Computed values

## orthorhombic PtF2Br2 in #65
r2SCAN+D3(BJ) results
bulk modulus B: 29 GPa

## Si4GeSn3 in R3
PBEsol results
bulk modulus B: 43 GPa

## orthorhombic Na4PdPtH4 in #65
PBEsol results
bulk modulus B: 30 GPa

## orthorhombic AlBN2 in #26
r2SCAN results
bulk modulus B: 275 GPa

## cubic Be4Te3O in #215
PET-OMat-S (machine-learned potential) results
bulk modulus B: 71 GPa

## MgSe in Cmc21
r2SCAN results
bulk modulus B: 50 GPa
measured: MgSe (Fm-3m): bulk modulus 62.8 GPa (powder, energy-dispersive X-ray diffraction under pressure)

## Ba2ZnSbO6 in Fm-3m
PBEsol results
bulk modulus B: 114 GPa

## LuOF in Pnma
PBEsol results
bulk modulus B: 122 GPa

## rhombohedral Pt3Te5Se in #146
rVV10 results
bulk modulus B: 54 GPa

## monoclinic AlCo3Pt2 in #10
PET-OMat-S (machine-learned potential) results
bulk modulus B: 170 GPa

## Fr2SbIBr4 in I4mm
PET-MAD-S 1.6 (machine-learned potential) results
bulk modulus B: 12 GPa

## rhombohedral LiIrO2 in #166
HSE06 results
bulk modulus B: 133 GPa

## trigonal Zr2SSe3 in #164
GFN1-xTB (tight binding) results
remark: doubtful: it relaxed to a cell whose proportions differ from the given one's by over 8%
bulk modulus B: 40 GPa

## cubic V3PtN in #221
PET-OMAD-S (machine-learned potential) results
bulk modulus B: 248 GPa

## cubic ScCo2Pb in #225
HSE06 results
remark: doubtful
bulk modulus B: 87 GPa

## BaLa2Pt in R3m
MACE-MPA-0 (machine-learned potential) results
bulk modulus B: 20 GPa

## tetragonal Ag9Cu in #123
EAM (force field) results
bulk modulus B: 108 GPa

## tetragonal Mg2NbAg3 in #123
HSE06 results
bulk modulus B: 87 GPa

## orthorhombic TaWNi in #46
EAM (force field) results
bulk modulus B: 228 GPa

## tetragonal InBN2 in #115
PBEsol results
bulk modulus B: 219 GPa

## orthorhombic NiSbSe in #31
PET-OMat-S (machine-learned potential) results
bulk modulus B: 88 GPa

## tetragonal TaCu2Al in #123
r2SCAN results
bulk modulus B: 169 GPa

## NbZrMo4 in F-43m
PBEsol results
bulk modulus B: 220 GPa

## trigonal Sr3Ag2Mg2P4 in #164
PBEsol results
bulk modulus B: 61 GPa

## BePbPAs in I212121
PET-OMat-S (machine-learned potential) results
bulk modulus B: 59 GPa

## trigonal Ga3AlAsSb3 in #156
HSE12s results
bulk modulus B: 58 GPa

## tetragonal ScTiIrGa in #99
PBEsol results
bulk modulus B: 137 GPa

## RbK3Br4F4 in Amm2
PBEsol results
bulk modulus B: 23 GPa

## triclinic PtSe2I6 in #2
rVV10 results
bulk modulus B: 17 GPa

## hexagonal CsNaS in #194
PET-OMAD-S (machine-learned potential) results
bulk modulus B: 21 GPa

## TaZr3C2N2 in P-6m2
PBEsol results
bulk modulus B: 271 GPa

## BaIrAs2 in R-3m
SevenNet-0 (machine-learned potential) results
remark: doubtful: it relaxed to a cell whose proportions differ from the given one's by over 8%
bulk modulus B: 83 GPa